According to GGA-PBEsol, Hf2FeAl [P4/mmm, #123] has a minimum optical phonon frequency ω_min at the Γ point (imaginary modes negative) of 84.41 cm-1.
According to HSE, MgZnSi2O6 [P3m1, #156] has a strong-absorption onset (α = 10 μm⁻¹) of 4.840 eV, a reflectance R at λ = 589 nm of 9.017 %, a n at 589 nm of 1.858, an extinction coefficient at 589 nm of 0.000, a n at 193 nm of 1.896 and an extinction coefficient at 193 nm of 0.415.
According to GGA-PBEsol, ZrNbRu2Co2 [Imm2, #44] has a ΔEf of -0.23 eV atom⁻¹.
At the SevenNet-0+D3(BJ) (machine-learned potential) level, Gd2Zr2O7 [C2/m, #12] shows a ΔEf of -3.41 eV atom⁻¹.
According to r²SCAN-L, MnAl2Pb [P6_3/mmc, #194] has a computed energy band gap of 0.00 eV.
According to r²SCAN, Sr2Ca3Ni2 [C2/m, #12] has a mean atomic volume of 31.7 Å^3/atom.
At the HSE level, K3GaP2 [C2/c] (remark: doubtful) shows a directional harmonic mean hole mass ⟨1/mh*⟩⁻¹ of 1.734 m_e.
According to AM05, Ge3Sn8C [P3m1, #156] (ε_biax = -1.5% in the (0001) plane) has an electronic DOS in a window of about ±0.4 eV centered on the Fermi energy of 0.164 states/eV per atom.
At the PBEsol+SOC level, HfVRuNi [P4mm] (on the lattice of HfTiRuNi) shows a total magnetic moment per atom of 0.19 μB/atom.
At the r²SCAN level, Sc2CuAgO4 [C2/m, #12] (pressure: 3 GPa) shows an electron band mass of 0.68 m_e.
At the GGA-PBEsol level, BeZn3S3Se [Cm, #8] shows a minimum optical phonon frequency ω_min at the Γ point (imaginary modes negative) of 64.59 cm-1, an orientationally averaged electronic relative permittivity εr,∞ of 6.105 and a mean long-wavelength refractive index of 2.471.
According to GGA-PBEsol, MgPbZn4Te6 [P3m1, #156] has a computed minimum vertical band gap of 0.950 eV.
At the r²SCAN level, Mo4Co3Ir [Pmm2, #25] shows an electronic DOS in a window of about ±0.2 eV centered on the Fermi energy of 0.900 states/eV per atom.
According to MACE-MPA-0 (machine-learned potential), CaAs [P-62m, #189] (uniaxial [0001] strain of -1%) has a mean atomic volume of 26.3 Å^3/atom. Experimentally, unstrained CaAs (P-62m) has a volume of 26.39 Å³/atom (diffraction).
According to GGA-PBEsol, Cd3ZnS2Te2 [R3m, #160] (ε_biax = -1% in the (0001) plane) has a mean atomic volume of 27.3 Å^3/atom.
At the r²SCAN+rVV10 level, Sc6GeTe4S [C2/m, #12] shows a ΔEf of -1.44 eV atom⁻¹.
According to HSE12s, Ta2WMo6 [C2/m, #12] has a mean atomic volume of 15.9 Å^3/atom.
At the rev-vdW-DF2 level, P [R-3m, #166] (R-3m starting geometry) shows a computed energy band gap of 0.00 eV. As measured, P (orthorhombic black phosphorus (A17), Cmce) has a band gap of 0.28 eV (optical spectroscopy).
According to r²SCAN, Mg4SiGeO8 [F-43m, #216] has a mean atomic volume of 9.7 Å^3/atom.
According to r²SCAN+D3(BJ), ZrTiSe4 [P2/m, #10] (uniaxial [010] strain of -1%) has a longest Se–X distance (X = first-shell neighbor) of 2.670 Å and an average transverse strain of 0.196 %.
At the GGA-PBEsol level, Co4Pd5PtNi2 [P1, #1] (P1 site ordering, fraction of unlike pairs = 25%) shows a total magnetic moment per atom of 0.90 μB/atom.
According to r²SCAN, Pt4MgGa5 [Cm, #8] has a shortest Pt nearest-neighbour distance of 2.502 Å and a longest Pt–X distance (X = first-shell neighbor) of 3.080 Å.
At the r²SCAN level, K3SeO4F [I4/mcm, #140] (shear strain of +2.25% between the [100] and [001] directions) shows a mean NN distance of 2.118 Å, a shortest Se nearest-neighbour distance of 1.653 Å and a longest Se–X distance (X = first-shell neighbor) of 1.656 Å.
According to GGA-PBEsol, InCoSb [F-43m] has an electronic DOS in a window of about ±0.2 eV centered on the Fermi energy of 0.643 states/eV per atom, a mean Fermi speed of 4.955 10⁵ m/s, a G_VRH of 39.28 GPa, an E_VRH of 105.0 GPa, a second-order elastic constant C11 of 177.2 GPa and a second-order elastic constant C12 of 72.15 GPa.
At the CAM-B3LYP level, Na4AlGaF10 [C2/m, #12] shows a computed energy band gap of 11.32 eV.
According to GGA-PBEsol, Ru6AlSi [P4/mmm, #123] has a minimum optical phonon frequency ω_min at the Γ point (imaginary modes negative) of -48.69 cm-1.
At the GGA-PBEsol level, Zr3Nb3N4O6 [Amm2, #38] shows a ΔEf of -2.28 eV atom⁻¹.
At the HSE level, ScPd6Te [P4/mmm, #123] shows a mean atomic volume of 16.1 Å^3/atom.
According to HSE, Ta3TiMo2Pt2 [I4mm] has a ΔEf of -0.53 eV atom⁻¹.
At the GGA-PBEsol level, GdAgIn [P-62m, #189] shows an electronic DOS in a window of about ±0.2 eV centered on the Fermi energy of 0.548 states/eV per atom, a degree of spin polarisation around EF of -15.83 % and a maximum atom-resolved spin moment of 6.813 μB.
At the r²SCAN+D3(BJ) level, C10H16O5 [P1, #1] (pressure: 1 GPa) shows a mean atomic volume of 7.6 Å^3/atom. When C10H16O5 (P1) at ambient pressure is measured, the volume is 8.60 Å³/atom (200 K, diffraction).
According to MACE-MPA-0 (machine-learned potential), TiVAs [P-62m, #189] has a second-order elastic constant C44 of 99.92 GPa, a Poisson's ratio (Hill) of 0.288, a polycrystalline P-wave velocity of 6.400 km s⁻¹, an aggregate shear-wave velocity VS of 3.489 km s⁻¹ and a Debye temperature from elastic constants of 473.5 K.